TaTi$_3$Si$_4$ (Pmmm, #47), Sb$_{Si}$ center (site 2 of 2), site fraction 1/16 by PET-MAD-S 1.6 (machine-learned potential) -> substitutional energy 0.9 eV
Mg$_5$Al$_2$ (C2/m, #12) by r2SCAN -> electronic DOS in a window of about ±0.4 eV centered on the Fermi energy 0.354 states/eV per atom
La$_2$CeIr$_9$ (R3m, #160) by PET-OMat-S (machine-learned potential) -> heat of formation -0.6 eV/atom
TaTe$_4$ (P4/mcc, #124) by PBE -> atomic volume 31 A^3/atom; vs measured: TaTe4 (P4cc): volume = 28.89 Å³/atom (diffraction)
NaBiO2 (I41/amd) by PBE -> atomic volume 15 A^3/atom; vs measured: NaBiO2 (C2/c): volume = 15.60 Å³/atom (diffraction)
cubic BaF$_2$, (111) slab, slab thickness = 14.4 Å by HSE06@PBE -> theoretical energy gap 8.1 eV; vs measured: bulk BaF2 (Fm-3m): band gap = 10.5 eV
β-tin-type InSb (I-4m2), Hg substituting for In, under -1% of biaxial strain in the (001) plane, 6.25% Hg by PBEsol -> electronic DOS in a window of about ±0.4 eV centered on the Fermi energy 0.426 states/eV per atom
InGaSb2 (P3m1) by PET-OMAD-S (machine-learned potential) -> minimum optical phonon frequency ω$_{min}$ at the Γ point (imaginary modes negative) 33.92 cm-1
B20 CoGe, (001) slab, slab thickness = 4.6 Å by PBEsol -> vacuum work function 4.6 eV
TiNbO$_4$ (Cmmm, #65), (100) slab, slab thickness = 9.9 Å by PBEsol -> vacuum work function 4.8 eV
PbTiCl$_6$ (R3, #146) by PET-MAD-S 1.6+D3(BJ) (machine-learned potential) -> minimum optical phonon frequency ω$_{min}$ at the Γ point (imaginary modes negative) 43.46 cm-1
Mn3Sn, (0001) film, about 8 Å thick, with Ti for the outermost Mn by PBEsol -> net spin moment 0.5 μB per atom
GeHf5N8 (Pm), C substituting for N (site 4 of 8), 12.5% C by SCAN -> net spin magnetisation per cell 1 μB, maximum local spin moment 0.395 μB
LiNbO3-type LiTaO$_3$, (11$\bar{2}$0) slab, slab thickness = 10.3 Å by PBE -> theoretical energy gap 3.5 eV; vs measured: bulk LiTaO3 (R3c): optical gap = 4.64 eV (single crystal, optical absorption)
Li$_2$BaGa$_2$ (I4/mmm, #139), (100) slab, slab thickness = 7.4 Å by PET-OMat-S (machine-learned potential) -> γ$_{surf}$ 0.5 J/m²
TiMoN$_2$ (P$\bar{3}$m1, #164), O$_{N}$ center, site fraction 1/18 by PBEsol -> a 2.828 Å, c-axis length 5.538 Å, doped-site bond distance d$_{avg}$, averaged over the 6 nearest neighbours 2.179 Å, per-atom volume change ΔV/V$_0$ 0.016 %
In$_3$NAsSb (Cm, #8) by PET-MAD-S 1.6 (machine-learned potential) -> v$_t$ (polycrystal) 2.058 km s⁻¹, Debye temperature derived from elastic moduli 234.0 K
PbZrO3 (P4mm) by PBEsol -> atomic volume 14 A^3/atom; vs measured: PbZrO3 (Pbam): volume = 14.25 Å³/atom (300 K, diffraction)
NaScO$_2$ (I4$_1$/amd, #141), Zr$_{Sc}$ center, site fraction 1/8 by PET-OMat-S (machine-learned potential) -> substitutional energy 1.0 eV
AgCuGa2O4 (P-6m2), neutral Ga vacancy, 32-atom cell, from the pure elements by r2SCAN (remark: doubtful: it includes the strain energy of another functional's geometry) -> formation energy 7.9 eV
AlCu (R$\bar{3}$m, #166), (11$\bar{2}$0) slab, slab thickness = 8.2 Å by LDA -> vacuum work function 4.6 eV
ordered Cd$_{0.25}$Zn$_{0.75}$O (P3m1, #156), neutral V$_{O}$ center (site 3 of 4), 32-atom supercell, referenced to the pure elements by PBEsol -> formation energy 4.0 eV
CaZn$_2$Sb$_2$ (P$\bar{3}$m1, #164), (11$\bar{2}$0) slab, slab thickness = 4.5 Å by PBE -> γ$_{surf}$ 0.4 J/m²
Al$_2$NP (R3m, #160), (11$\bar{2}$0) slab, slab thickness = 6.9 Å by r2SCAN (remark: doubtful: it includes the strain energy of another functional's geometry) -> γ$_{surf}$ 0.6 J/m²